Simulation summary

At the HSE06 hybrid DFT level, SrOsRuO6 (P312) shows a lowest ω_opt(Γ) (< 0 if imaginary) of 63.21 cm⁻¹.

In the lab, Al0.5Ga0.5N (alloy, P63mc) shows an electronic permittivity of 4.4 (film, in the basal plane, infrared ellipsometry). According to r2SCAN meta-GGA, ordered Al0.5Ga0.5N (R3m) (-0.8% equibiaxial strain in (0001)) has a lowest ω_opt(Γ) (< 0 if imaginary) of 117.0 cm⁻¹, a mean clamped-ion dielectric constant of 4.768, a directionally averaged long-wavelength refractive index of 2.184 and a birefringence (ne − no) of 0.006.

According to MACE-MPA-0+D3(BJ) (machine-learned potential), LaPtI (P-3m1) has a lowest ω_opt(Γ) (< 0 if imaginary) of 37.87 cm⁻¹.

According to DFT (PBEsol), La4Se3O4 (Amm2) (-1.6% biaxial strain in the (010) plane) has a lowest ω_opt(Γ) (< 0 if imaginary) of 27.64 cm⁻¹.

According to DFT (PBEsol), Sb4BNAs4 (I-4) has a lowest ω_opt(Γ) (< 0 if imaginary) of 65.69 cm⁻¹.

At the r2SCAN meta-GGA level, Au7Si (Fm-3m) shows a lowest ω_opt(Γ) (< 0 if imaginary) of -47.71 cm⁻¹.

According to r2SCAN meta-GGA, BaO (P63/mmc) (under 4 GPa) has a lowest ω_opt(Γ) (< 0 if imaginary) of 66.37 cm⁻¹.

At the r2SCAN meta-GGA level, CaO3 (Aea2) shows a lowest ω_opt(Γ) (< 0 if imaginary) of 91.90 cm⁻¹, a mean clamped-ion dielectric constant of 3.008 and a directionally averaged long-wavelength refractive index of 1.734.

At the SevenNet-l3i5 (machine-learned potential) level, Sc2CrN3 (I4/mmm) (using the Sc2TiN3 cell parameters) shows a lowest ω_opt(Γ) (< 0 if imaginary) of -150.9 cm⁻¹.

At the optB86b-vdW level, L12 PtPd3 (-2% equibiaxial strain in (001)) shows a lowest ω_opt(Γ) (< 0 if imaginary) of 130.2 cm⁻¹.

According to r2SCAN meta-GGA, Ta2TiSi3C6 (P3m1) has a lowest ω_opt(Γ) (< 0 if imaginary) of 51.39 cm⁻¹.

At the DFT (PBEsol) level, SrPbSe2 (P4/mmm) shows a lowest ω_opt(Γ) (< 0 if imaginary) of 39.52 cm⁻¹.

At the r2SCAN meta-GGA level, orthorhombic perovskite YInO3 (+1.5% equibiaxial strain in (001)) shows a lowest ω_opt(Γ) (< 0 if imaginary) of 63.34 cm⁻¹.

According to PET-MAD-S 1.6 (machine-learned potential), Pd3Cu2Ge (Cmmm) (ε_[010] = -2%, uniaxial) has a lowest ω_opt(Γ) (< 0 if imaginary) of 90.36 cm⁻¹.

According to DFT (PBEsol), TaVAsP (Imm2) has a lowest ω_opt(Γ) (< 0 if imaginary) of 138.3 cm⁻¹.

At the PET-OMat-S (machine-learned potential) level, GaAlPN (P3m1) shows a lowest ω_opt(Γ) (< 0 if imaginary) of 108.7 cm⁻¹.